Calculated properties

DFT (r2SCAN) gives Ba8MnGe [P4/nmm, #129] a volume of 56 A^3/atom.
hybrid DFT (HSE06) gives CdBeGeO4 [Pnma, #62] a volume of 11 A^3/atom.
DFT (r2SCAN) gives MgTiAs2O8 [Cmm2, #35] a volume of 10 A^3/atom.
DFT (r2SCAN) gives orthorhombic Pb2Sb2O7 [Ima2, #46] a volume of 14 A^3/atom. When Pb2Sb2O7 (Ima2) is measured, the volume is 13.93 Å³/atom (diffraction).
DFT (r2SCAN) gives TiMo2C3 [P-6m2, #187] a volume of 10 A^3/atom.
DFT (r2SCAN) gives NaBiSe2 [R-3m, #166] a volume of 27 A^3/atom.
DFT (r2SCAN) gives BaLaAlSiO6 [F-43m, #216] a volume of 11 A^3/atom.
r2SCAN+rVV10 predicts that cubic perovskite CsCdBr3 has a volume of 33 A^3/atom. Experiment gives it a volume of 30.28 Å³/atom (diffraction).
r2SCAN+U gives MgNb2O4 [Pnnm, #58] a volume of 11 A^3/atom.
DFT (r2SCAN) predicts that VO2(M1) [P21/c] has a volume of 10 A^3/atom. In experiments on it, the volume is 9.84 Å³/atom (diffraction).
r2SCAN+rVV10 gives K4Tl8La4SeS11 [Pm, #6] a volume of 31 A^3/atom.
DFT (r2SCAN) gives Cs4KTlTi2O7 [P2_1, #4] a volume of 24 A^3/atom.
r2SCAN+rVV10 gives InTe [R3m, #160] a volume of 36 A^3/atom. When InTe (Fm-3m) is measured, the volume is 29.22 Å³/atom (diffraction).
r2SCAN+rVV10 gives Sc4Se3S2 [R-3m, #166] a volume of 21 A^3/atom.
DFT (r2SCAN) gives Si2C5 [Pna2_1, #33] a volume of 16 A^3/atom.
DFT (r2SCAN) predicts that TlBaLaSi3O9 [P-1, #2] has a volume of 15 A^3/atom.
DFT (r2SCAN) predicts that LiSb3O8 [P2_1/c, #14] has a volume of 11 A^3/atom.
hybrid DFT (HSE06) gives Be2Ga4Sn2SiO14 [P2_1, #4] a volume of 10 A^3/atom.
DFT-PBEsol predicts that Hf3ZrO [P3m1, #156] has a volume of 18 A^3/atom.
DFT (r2SCAN) predicts that Y2S3 [C2/m] has a volume of 26 A^3/atom. When Y2S3 (P21/m) is measured, the volume is 23.57 Å³/atom (293 K, diffraction).
DFT (r2SCAN) gives Be3As2 [I4_1/acd, #142] (NM calculation) a volume of 15 A^3/atom.
DFT (r2SCAN) predicts that AuGe5Te4 [R-3m, #166] has a volume of 25 A^3/atom.
DFT-PBEsol gives Nb3Tc4In2 [I4/mmm, #139] a volume of 17 A^3/atom.
DFT (r2SCAN) predicts that Co3AlO6 [R3] has a volume of 8 A^3/atom.
DFT-PBEsol predicts that YZr2N3 [P-3m1, #164] has a volume of 13 A^3/atom.
DFT (r2SCAN) predicts that YSc(BO3)2 [R-3, #148] has a volume of 11 A^3/atom.
r2SCAN+rVV10 predicts that Pb2PoTe [R-3m, #166] has a volume of 35 A^3/atom.
DFT (r2SCAN) gives ScZrN2 [P6_3/mmc, #194] a volume of 12 A^3/atom.
hybrid DFT (HSE06) predicts that LaRh3Te6 [Cmc2_1, #36] (NM calculation) has a volume of 28 A^3/atom.
DFT (r2SCAN) predicts that Rh3B2 [R-3c, #167] has a volume of 11 A^3/atom.
hybrid DFT (HSE06) predicts that majindeite (Mg2Mo3O8) has a volume of 11 A^3/atom. In experiments on it, the volume is 10.93 Å³/atom (293 K, diffraction).
DFT (r2SCAN) gives Ti2Be3Si [P63/mmc] a volume of 12 A^3/atom.